Simulation summary

According to DFT (r2SCAN), Ba3CoNbO7 (Aea2, no. 41) has a magnetic moment per atom of 0.00 μ_B/atom. At the DFT (LDA) level, tetragonal CuMnAs ((001) biaxial strain, ε = +3%) (remark: doubtful) shows a near-Fermi-level density of states (DOS, window half-width ≈ 0.2 eV) of 0.314 states/eV per atom. According to optB88-vdW, Ga3Al3NAs5 (Pmm2) (+1.6% biaxial strain in the (001) plane, other dimensions held) has a calculated E_g (direct) of 0.467 eV. According to DFT-PBEsol, ordered YIn0.5Ga0.5O3 (P-6m2, no. 187) (under 6 GPa pressure) has a lattice constant a of 3.552 angstrom, a c of 11.65 angstrom, a density ρ of 5.977 g cm⁻³, a ⟨d_NN⟩ of 2.037 angstrom and an average Y-site bond length (6 nearest neighbors) of 2.258 angstrom. According to DFT (r2SCAN), ordered PbGe0.5Si0.5O4 (I-4, no. 82) has a formation energy from the elements of -1.62 eV atom⁻¹. At the DFT (r2SCAN) level, Zn6SeSTe4 (C222, no. 21) shows an effective mass of electrons of 0.13 m₀. At the GFN1-xTB (tight binding) level, GeSi2N4 (P21/m) (-1% biaxial strain in the (010) plane) shows an effective mass of electrons of 1.07 m₀. At the DFT-PBEsol level, RuSTe (Cm, no. 8) ((001) biaxial strain, ε = +2%) shows a lattice constant a of 19.00 angstrom, a cell length b of 3.781 angstrom, a c of 5.036 angstrom, a density ρ of 7.181 g cm⁻³, a ⟨d_NN⟩ of 2.418 angstrom and a shortest center-to-vertex distance in the Te coordination polyhedron of 2.549 angstrom. According to PET-OMAD-S (machine-learned potential), KNaZn2F6 (Fm-3m) (at 9 GPa) has a lowest optical phonon frequency at Γ (imaginary shown as negative) of -136.1 cm-1. At the SevenNet-l3i5+D3(BJ) (machine-learned potential) level, AuAsP2S7 (C2) (remark: without LO-TO splitting) shows a maximum zone-center phonon frequency (no LO-TO splitting) of 695 cm-1. According to DFT (r2SCAN), InI (Cmcm) has a mean atomic volume of 37.9 Å³ per atom. Measurements on it find a volume of 37.20 Å³/atom (diffraction). According to DFT-PBEsol, μ-Nb6Co7 (+3% (0001) biaxial strain, out-of-plane dimension fixed) has a near-Fermi-level density of states (DOS, window half-width ≈ 0.4 eV) of 1.284 states/eV per atom, a spin polarisation in the vicinity of the Fermi level of -6.23 %, a maximum spin magnetic moment on a single atom of 1.068 Bohr magnetons and a mean in-plane normal stress in the tension-positive convention of 13.90 GPa.